## cesium silver antimony chloride double perovskite in Fm3̄m, cubic, pressure: 4 GPa
MACE-MPA-0 (machine-learned potential) results
atomic volume: 28.5 Å³/atom
observed: Cs2AgSbCl6 (Fm-3m) at ambient pressure: volume = 30.32 Å³/atom (213 K, diffraction)